ZrWO4 [P2/c] by CHGNet 0.3.0 (machine-learned potential) => lowest optical phonon at the zone centre (negative if imaginary) 73.27 cm⁻¹
CuCoSeTe, two-dimensional structure by rSCAN => net moment 0.69 μB/atom
Cu6InAuS4 [R-3], -1% (10-10) biaxial strain by DFT (PBEsol) (remark: doubtful) => density of states within about 0.4 eV of the Fermi level 0.224 states/eV per atom
NbP (niobium monophosphide) [P-6m2] by DFT (PBEsol) => density of states within about 0.2 eV of the Fermi level 0.252 states/eV per atom, mean Fermi velocity 3.199 10⁵ m/s
Si2CN4 [Aea2], +3.6% (001) biaxial strain by DFT (PBE) => mean electron mass 0.93 m_e
PdAuSn8 [C222], +2.25% shear strain between [001] and [100] by DFT (PBE) => mean distance to the nearest neighbour 2.840 Å, shortest distance from Au to its first shell of neighbours 2.891 Å, longest distance from Au to its first shell of neighbours 2.945 Å
PbSi9 [R3m] by DFT (PBE) => density 3.457 g/cm³, mean distance to the nearest neighbour 2.390 Å, lattice constant a 3.951 Å, lattice constant c 49.02 Å, mean distance from the Pb site to its 4 nearest neighbours 2.611 Å
Pt2SSe3 [P2/m], under uniaxial strain of -1.5% in the [010] direction by PBE+D3(BJ) => lattice constant a 6.478 Å, lattice constant b 3.664 Å, lattice constant c 9.667 Å, density 9.540 g/cm³, mean distance to the nearest neighbour 2.462 Å, shortest distance from S to its first shell of neighbours 2.416 Å
Sn2GeSiO8 [Pm], +0.5% (001) biaxial strain by PBE+D3(BJ) => hole mass (harmonic mean over directions) 1.676 m_e, energy relative to the unstrained cell 0.416 meV/atom, mean in-plane stress, positive in tension 1.295 GPa
ScBi [Fm-3m], on the lattice of ScSb by DFT (PBEsol) => bulk modulus 89 GPa
wurtzite boron monophosphide [P63mc], under uniaxial strain of -1.5% in the [11-20] direction by GW (G0W0@PBE) => calculated smallest direct gap 3.419 eV; vs experimental value: BP (F-43m): smallest direct gap = 4.25 eV (film, photo- and electroreflectance)
rutile-type nickelous fluoride by DFT (PBEsol) (remark: without LO-TO splitting) => top optical phonon 490 cm-1
TiTaNbC3 [Pm], +4.5% shear strain between [001] and [100] by WC => density of states within about 0.4 eV of the Fermi level 0.329 states/eV per atom
LaY2LuO6 [P3m1], under uniaxial strain of +1.5% in the [0001] direction by HSE06@PBE => calculated band gap 5.92 eV
Ge3Si [P-4m2], sheared by +3% between the [100] and [001] axes by DFT (PBE) (remark: without LO-TO splitting) => top optical phonon 379 cm-1
C54 titanium disilicide [Fddd], under uniaxial strain of +2% in the [010] direction by DFT (PBEsol) => calculated band gap 0.00 eV; vs experimental value: unstrained TiSi2 (face-centred orthorhombic, Fddd): band gap = 0 eV (a metal, no gap)
Na2CrO3 [Fddd] by r2SCAN meta-GGA => net moment 0.00 μB/atom
V2O2Te [I41md] by DFT (PBEsol) => density of states within about 0.2 eV of the Fermi level 0.868 states/eV per atom, spin polarisation near the Fermi level 70.55 %, largest spin moment on one atom 1.353 μB
Ag5CuGaSn [Pmm2] by DFT (PBEsol) => density of states within about 0.2 eV of the Fermi level 0.272 states/eV per atom
Zn2SO4 [P2/c], -0.75% (001) biaxial strain by PBE0@PBE => calculated smallest direct gap 5.034 eV
ZrTa7C8 [P2/m], at 5 GPa by r2SCAN meta-GGA => density of states within about 0.4 eV of the Fermi level 0.296 states/eV per atom
Fe2ReO6 [P42/mnm] by PBE+U => energy of formation -1.82 eV/atom
rock-salt silver monochloride, [001] axis strained by +3%, remaining dimensions unchanged by r2SCAN meta-GGA => static permittivity 13.2; vs experimental value: unstrained AgCl (Fm-3m): static permittivity = 12.3 (at 2 MHz)
Ta2PAsO10 [Pm], at 10 GPa by PET-OMAD-S (machine-learned potential) => volume 11.6 Å³/atom
WMo2N3 [C2/m] by DFT (PBEsol) => shortest distance from W to its first shell of neighbours 2.147 Å, longest distance from W to its first shell of neighbours 2.160 Å
NbSeTe [P-6m2] by PBE+D3(BJ) => density of states within about 0.2 eV of the Fermi level 1.072 states/eV per atom
Be2YN2Cl [P-6m2], (0001) biaxial strain, ε∥ = +1.6%, ε⊥ = 0 by PET-OMat-S (machine-learned potential) => energy relative to the unstrained cell 6.099 meV/atom, mean in-plane stress, positive in tension 5.043 GPa
Si5Ge3Sn2 [R3m], +1.5% (0001) biaxial strain by GFN1-xTB (tight binding) => energy relative to the unstrained cell 4.337 meV/atom, mean in-plane stress, positive in tension 1.947 GPa
SnSi3Ge4 [Cm], ordered Cm structure with 33% unlike-atom pairs by DFT (PBE) => volume 23.8 Å³/atom
Cr2ZrO5 [Cmcm] by PBE+U => volume 12.5 Å³/atom
Mn2Au5O6 [P-31m] by PBE+U => volume 13.5 Å³/atom
B4 magnesium monoxide by PET-OMat-S (machine-learned potential) => volume 12.2 Å³/atom; vs experimental value: MgO (Fm-3m): volume = 9.28 Å³/atom (77 K, diffraction)